Simulation summary

Co-Fe compound CoFe in Cmme, sheared by +1.12% between the [010] and [100] axes
functional: PBEsol
magnetization M: 2.09 μB per atom
experiment: unstrained CoFe (Pm-3m): saturation moment per atom 2.42 μB (ordered alloy)

Zr-Mn-Pt compound ZrMnPt2 in P4/mmm
functional: PBEsol
minimum optical phonon frequency ω_min at the Γ point (imaginary modes negative): 97.25 cm⁻¹

MgTi2O4 in Fd-3m
functional: PBEsol+DMFT
largest long-lived d-shell local moment in the paramagnetic state: 0.410 μ_B
largest instantaneous d-shell magnetic moment: 1.348 μ_B
quasiparticle mass renormalization: 1.756

Ni-Cu-Sn compound Ni2CuSn4 in R-3m
functional: optB88-vdW
N(E) within ~0.2 eV of EF: 0.384 states/eV per atom

Nb2MoReSe8 in P3m1, -3% biaxial strain in the (0001) plane
functional: GFN1-xTB (tight binding)
remark: doubtful: it relaxed to a cell whose proportions differ from the given one's by over 8%
volume: 17.6 Å³ per atom

Sc-Ni-Ga compound Sc2Ni9Ga in P4/mmm
functional: PBEsol
formation energy from the elements: -0.38 eV atom⁻¹

BaInVF6 in P3m1, spins up-up-down
functional: HSE12
largest atomic spin magnetic moment: 1.539 μ_B
energy relative to the ferromagnetically initialized solution: -0.014 meV per V atom

cinnabar CdTe in P3121
functional: PET-MAD-S 1.6 (machine-learned potential)
volume: 31.4 Å³ per atom
experiment: CdTe (F-43m): volume 34.01 Å³/atom (diffraction)

Ag2S3 (silver sulfide) in R-3m, at a pressure of 5 GPa
functional: rVV10
N(E) within ~0.2 eV of EF: 0.473 states/eV per atom

InSnCrCl6 (indium tin chromium chloride) in P3, sheared by +1.5% between the [1-100] and [11-20] axes
functional: HSE06
magnetization M: 0.33 μB per atom

V3PO7 in R3m, spins parallel
functional: HSE06
largest atomic spin magnetic moment: 1.905 μ_B

Ti-Mo-Ir compound Ti5Mo4Ir in P4/mmm
functional: PBEsol
cell length a: 3.098 angstrom
unit cell dimension c: 15.73 angstrom
crystal density: 8.967 g/cm^3
mean NN distance: 2.691 angstrom

Pb3Nb2O8 (lead niobium oxide) in R-3m
functional: r2SCAN
volume: 16.2 Å³ per atom

Ru4Al5Ge (ruthenium aluminum germanide) in Cmmm
functional: PBEsol
N(E) within ~0.2 eV of EF: 0.220 states/eV per atom

Pt-Co-Al compound Pt4CoAl5 in P4/mmm, sheared by +3% between the [001] and [100] axes
functional: HSE06
magnetization M: 0.12 μB per atom

Mo5Ni6Al in Immm
functional: TM
N(E) within ~0.4 eV of EF: 0.935 states/eV per atom

Ag3VSe4 in Imm2
functional: vdW-DF-cx
magnetization M: 0.06 μB per atom

GeSe2 in I-42d, +2.4% biaxial (001) strain at constant perpendicular cell length
functional: evGW@r2SCAN
calculated electronic band gap: 3.53 eV
experiment: unstrained GeSe2 (amorphous): optical gap 2.24 eV (298 K, approximate)

Zr-Pt-Al compound ZrPt6Al in P4/mmm
functional: r2SCAN
single-crystal elastic constant C33: 337.1 GPa
single-crystal elastic constant C44: 119.2 GPa
Poisson's ratio (Hill): 0.328
longitudinal wave velocity of the polycrystalline aggregate: 4.620 km/s
transverse elastic wave velocity in the polycrystal: 2.338 km/s
θD from elastic constants: 312.9 K

Y-Ni-Pb compound Y3Ni4Pb4 in Immm
functional: HISS
calculated electronic band gap: 0.00 eV

Ti-Mn-Pt compound TiMn2Pt in P4/mmm, udud magnetic order
functional: MS-PBEl
N(E) within ~0.4 eV of EF: 1.307 states/eV per atom
largest atomic spin magnetic moment: 3.093 μ_B

CuAu-ordered InCuS2, -1% [110] uniaxial strain
functional: HSE06
average strain perpendicular to the loading direction: 0.384 %

β-Zr in Im-3m
functional: vdW-DF2
volume: 24.2 Å³ per atom
experiment: volume 23.72 Å³/atom (diffraction)

V-Co compound VCo3 in Pm-3m, (111)-plane biaxial strain: +2%
functional: SCAN
N(E) within ~0.2 eV of EF: 0.618 states/eV per atom
average electron speed at the Fermi level: 3.089 10⁵ m/s

Mg-Pd-Ag compound MgPd2Ag in P4/mmm
functional: MS1
remark: doubtful: it relaxed to a cell whose proportions differ from the given one's by over 8%
formation energy from the elements: -0.46 eV atom⁻¹

Co-Al compound Co3Al4 in I4/mmm, (001)-plane biaxial strain: +0.75%
functional: PBEsol
N(E) within ~0.2 eV of EF: 0.673 states/eV per atom
DOS spin polarization near EF: -31.58 %
largest atomic spin magnetic moment: 0.963 μ_B
magneto-crystalline anisotropy energy per atom (positive values indicate an easy axis): -0.066 meV per atom
magnetocrystalline anisotropy energy density (positive for an easy axis): -0.857 MJ/m³
M_orb for the most magnetic atomic species: 0.040 μ_B

Cd-Pd-Zn compound CdPd2Zn in Fm-3m
functional: rMS-RPBEl
volume: 15.7 Å³ per atom

GaAl2P3 in Cc
functional: r2SCAN
hole effective mass mh* harmonically averaged over directions: 0.320 m_0

pyrochlore In2Ge2O7
functional: PBEsol
hole effective mass mh* harmonically averaged over directions: 1.817 m_0

Hf-Mn-Co-Pt compound HfMnCoPt in Pmmm, (001)-plane biaxial strain: +1%
functional: MACE-MPA-0 (machine-learned potential)
strain energy: 2.347 meV per atom
mean in-plane stress σ∥ (positive = tensile): 2.485 GPa

Cu-Sn-Bi compound CuSnBi in I4mm
functional: r2SCAN+rVV10
remark: doubtful: the k-mesh, or the interpolation on it, may be too coarse
cell length a: 3.269 angstrom
unit cell dimension c: 12.95 angstrom
mean bond length between the Cu site and its 12 nearest neighbours: 3.015 angstrom

AgZnInTe3 (silver zinc indium telluride) in Cm
functional: PBEsol
remark: doubtful: the gap is so narrow that the bands may be crossed or inverted
calculated direct gap Eg,dir: 0.110 eV